{"formula": "PbCa3Se4", "sg": "No. 221", "xc": "derived from AMSET without the carriers' screening of phonons (r2SCAN's bands fitted to HSE06's, with spin-orbit coupling), and from the phonons' Boltzmann equation (r2SCAN+rVV10)", "peak figure of merit with electrons at 600 K for the lattice scaled from 300 K": 0.0313}
{"formula": "SnSr2", "sg": "No. 62", "xc": "r2SCAN+rVV10", "density [g/cm³]": 4.33, "energy above competing phases [meV/atom]": -68, "cohesive energy [eV/atom]": 3.22, "experiment": "density = 4.29 g/cm³ (NiSiTi type, X-ray diffraction)"}
{"formula": "LiGe2N3", "sg": "No. 36", "case": "(010) slab", "xc": "r²SCAN", "surface energy [J/m2]": 1.65}
{"formula": "Mg3P2", "sg": "P42/nmc", "xc": "r2SCAN+rVV10", "volume [Å³/atom]": 21.6, "experiment": "Mg3P2 (Pn-3m): volume = 20.75 Å³/atom (diffraction)"}
{"formula": "PbPd3O6", "sg": "Cmmm", "xc": "r²SCAN", "energy of formation [eV/atom]": -0.68}
{"formula": "Ca2Sc2Sn2O", "sg": "I4/mmm", "xc": "r2SCAN+rVV10", "volume [Å³/atom]": 22.8}
{"formula": "Ga2Fe3Mn3", "sg": "No. 47", "xc": "Meep, on r2SCAN", "wire-grid extinction ratio at 248 nm [dB]": 25.9, "wire-grid transmittance at 248 nm [%]": 44}
{"formula": "Pd3Mg2Sc3", "sg": "No. 123", "case": "(104) slab", "xc": "r²SCAN", "work function [eV]": 3.66}
{"formula": "NaTaO3", "sg": "R-3c", "xc": "B3LYP", "net moment [μB/atom]": 0.00}
{"formula": "B11 AuTi", "sg": "No. 129", "case": "(111) slab", "xc": "r²SCAN", "work function [eV]": 4.08}
{"formula": "elpasolite-type K2NaGaF6", "sg": "Fm-3m", "xc": "Boltzmann equation in r2SCAN", "mean width of the phonons, as a share of their frequency, at 300 K by the Boltzmann equation in r2SCAN [%]": 19.24}
{"formula": "Ac2Ge2Te", "sg": "No. 166", "xc": "r2SCAN+D4", "volume [Å³/atom]": 30.4}